Q: What does r2SCAN+rVV10 give for a ruthenium atom occupying a lithium lattice site in α-lithium oxide (1 in 32)?
A: The net spin moment of the cell is 3 μB and the largest spin moment on one atom is 2.164 μB.

Q: What does hybrid DFT (HSE06) give for a bismuth atom occupying a mercury lattice site in ordered Mg0.25Cd0.25Hg0.5Se in I-42m (10% Bi)?
A: The calculated widest gap near the Fermi level is 1.246 eV and the calculated gap between filled and empty levels is 0.000 eV.

Task: estimate the DFT-LDA result for ordered SrMg0.5Zn0.5 in P4/mmm.
Answer: density of states within about 0.2 eV of the Fermi level 0.768 states/eV per atom and mean Fermi velocity 4.198 10⁵ m/s

Q: What does DFT (PBEsol) give for a vanadium atom occupying a silicon lattice site (site 1 of 3) in Fe11Si5 in Pm-3m (20% V)?
A: The density of states within about 0.4 eV of the Fermi level is 0.783 states/eV per atom, the spin polarisation near the Fermi level is 34.21 %, the net spin moment of the cell is 12.98 μB and the largest spin moment on one atom is 2.552 μB.

Task: estimate the DFT (PBEsol) result for GaAlNP in P3m1.
Answer: bulk modulus 110 GPa

Q: What does HISS give for the (001) surface of Ag4TeO5 in I4/m (7.8 Å film) (remark: doubtful: this k-mesh is coarse for a metal)?
A: The electron affinity is 4.9 eV.

Q: What does TM give for a vanadium atom occupying a platinum lattice site (next to 3 Se and 3 Te) in a sheet of Pt3Se4Te2 (1 in 9)?
A: The net spin moment of the cell is 1 μB and the largest spin moment on one atom is 1.240 μB.

Q: What does DFT (r2SCAN) give for a neutral Ca interstitial in CaCoGa4 in P21/m (24-atom cell)?
A: The density of states within about 0.4 eV of the Fermi level is 0.394 states/eV per atom.

Task: estimate the DFT (r2SCAN) result for the (101) surface of V5Mo4Rh in P4/mmm (11.9 Å film).
Answer: surface energy 3.1 J/m²

Q: What does HSE03 give for a vanadium atom occupying a zirconium lattice site in ZrTaO4 in P-1 (1 in 6) (remark: doubtful)?
A: The net spin moment of the cell is 1.356 μB.

Q: What does DFT (PBEsol) give for a (1 1 0)-oriented surface of CrMn2Ni in P4/mmm (4.1 Å film) (remark: doubtful)?
A: The net magnetic moment is 1.1 μB per atom.

Task: estimate the DFT (PBEsol) result for the (11-20) surface of CoNi in P-6m2 (7.4 Å film).
Answer: density of states within about 0.2 eV of the Fermi level 1.361 states/eV per atom, spin polarisation near the Fermi level -81.40 % and largest spin moment on one atom 1.963 μB

Task: estimate the SCAN+rVV10 result for a 2D sheet of ordered Hf0.5Zr0.5S1.25Te0.75 in Pm (3 layers) (remark: doubtful).
Answer: work function 5.1 eV

Task: estimate the DFT (r2SCAN) result for the (100) surface of Ruddlesden-Popper Sr2TiO4 in I4/mmm (3.9 Å film).
Answer: calculated smallest direct gap 3.518 eV

Task: estimate the GAM result for Ba3NiN2O in P4/mmm.
Answer: largest spin moment on one atom 0.927 μB

Q: What does DFT-LDA give for Au4AgCu2Sn5 in P3m1?
A: The density of states within about 0.4 eV of the Fermi level is 0.388 states/eV per atom.

Q: What does BLYP give for B1 tantalum carbide?
A: The density of states within about 0.4 eV of the Fermi level is 0.326 states/eV per atom.

Task: estimate the DFT (r2SCAN) result for a (1 0 0)-oriented surface of MgPb2SSe2 in Imm2 (8.1 Å film).
Answer: electron affinity 3.1 eV

Task: estimate the DFT (PBEsol) result for Pd8SnAs2 in P-1.
Answer: formation energy -0.4 eV per atom

Q: What does PBEsol+DMFT give for the (001) surface of V4SiSe8 in F-43m (14.9 Å film)?
A: The largest lasting moment of a d shell in the paramagnet is 0.991 μB, the largest instantaneous moment of a d shell is 2.041 μB and the mass enhancement of the quasiparticles is 2.196.

Q: What does DFT (r2SCAN) give for Ti3MoC2N2 in C2?
A: The density of states within about 0.4 eV of the Fermi level is 0.357 states/eV per atom.

Task: estimate the MACE-MPA-0 (machine-learned potential) result for a (11-20)-oriented surface of CsCeS2 in R-3m (4.2 Å film).
Answer: surface energy 0.4 J/m²

Q: What does rev-vdW-DF2 give for Ge2SbAsF10 in P1?
A: The volume is 16 Å³ per atom.

Q: What does DFT (r2SCAN) give for a rhenium atom occupying a nickel lattice site in awaruite (Ni3Fe) (1 in 24)?
A: The lattice constant a is 3.528 Å, the mean distance from the doped site to its 12 nearest neighbours is 2.526 Å and the change in volume per atom is 1.219 %.

Task: estimate the SevenNet-0 (machine-learned potential) result for Sc2CuNi5Ge in Cm.
Answer: volume 14 Å³ per atom

Task: estimate the r2SCAN+D3(BJ) result for Hf2Zr3S7Se3 in Cm.
Answer: hole mass (harmonic mean over directions) 0.339 m_e

Task: estimate the r2SCAN+SOC result for a hydrogen atom occupying an oxygen lattice site in tetragonal lanthanum vanadate in I41/amd (12.5% H) (remark: doubtful).
Answer: calculated widest gap near the Fermi level 2.650 eV
As measured, undoped LaVO4 (monoclinic monazite, P21/c) has a band gap of 3.5 eV (powder).

Task: estimate the DFT (r2SCAN) result for a neutral indium antisite on the yttrium site in CaYPt4In2 in P-6m2 (32-atom cell).
Answer: density of states within about 0.4 eV of the Fermi level 0.411 states/eV per atom

Task: estimate the PET-MAD-S 1.6 (machine-learned potential) result for In2ZnN in Cmcm.
Answer: elastic Debye temperature 209.7 K

Q: What does B1WC give for a neutral selenium-site vacancy in NaAlSe2 in I-42d (32-atom cell)?
A: The calculated widest gap near the Fermi level is 3.356 eV and the calculated gap between filled and empty levels is 3.356 eV.

Task: estimate the DFT (PBEsol) result for a (1 1 0)-oriented surface of Cs2GeBr6 in Fm-3m (7.5 Å film).
Answer: surface energy 0.1 J/m²

Q: What does DFT (PBEsol) give for a neutral silver antisite on the palladium site (next to 4 Ag and 8 Pd) in Pd6NiAg in P4/mmm (32-atom cell)?
A: The density of states within about 0.4 eV of the Fermi level is 1.301 states/eV per atom, the spin polarisation near the Fermi level is -29.50 %, the net spin moment of the cell is 6.987 μB and the largest spin moment on one atom is 0.852 μB.